compound, symmetry, system, method, remark, result, experimental value
Al2CuCo, No. 225, -, PBEsol, -, energy of formation -0.4 eV per atom, -
AuInSb, F-43m, -, r²SCAN+SOC, -, density of states within about 0.2 eV of the Fermi level 0.513 states/eV per atom; mean Fermi velocity 8.044 10⁵ m/s, -
ZnCaAs, No. 12, "(110) slab, 11.6 Å thick film", r2SCAN, -, surface energy 1.0 J/m², -
α-copper gallium oxide, -, -, DSH, -, theoretical widest gap near the Fermi level 3.057 eV; theoretical gap between filled and empty levels 3.057 eV, "band gap 2.55 eV (powder, optical absorption)"
Zr2S3Se, No. 12, "tellurium replacing selenium, substitution level 1/6", HSE06+D3(BJ), -, theoretical widest gap near the Fermi level 0.848 eV; theoretical gap between filled and empty levels 0.848 eV, -
Cu6Ni6La, No. 12, "neutral nickel vacancy (10-fold site), periodic cell with 26 atoms", LDA, -, density of states within about 0.4 eV of the Fermi level 0.813 states/eV per atom, -
cobalt, No. 225, "substitutional antimony impurity, substitution level 1/27", HSE06, -, density of states within about 0.4 eV of the Fermi level 0.408 states/eV per atom; spin polarisation near the Fermi level -39.42 %; net spin moment of the cell 48.27 μB; largest spin moment on one atom 1.997 μB, -
InCuPdHf, No. 216, "(110) slab, 9.1 Å thick film", HSE06, -, theoretical band gap 0.0 eV, -
rock-salt chromium nitride, No. 225, "aluminum replacing chromium, 12.5% Al doping", r2SCAN, not the ground state, density of states within about 0.4 eV of the Fermi level 0.370 states/eV per atom; spin polarisation near the Fermi level 83.41 %; net spin moment of the cell 20.71 μB; largest spin moment on one atom 2.656 μB, -
SrRu2GeAs, I4mm, "(100) surface, 6.3 Å film", PET-OMAD-S (machine-learned potential), -, surface energy 1.6 J/m², -
SbSe2, -, nanosheet, r2SCAN, -, lattice constant a 3.861 Å; height between the outermost atoms 3.304 Å, -
MnLiPO5, No. 2, "neutral oxygen vacancy (site 4 of 5), 32-atom supercell, referenced to the pure elements", HSE06, -, defect formation energy 1.2 eV, -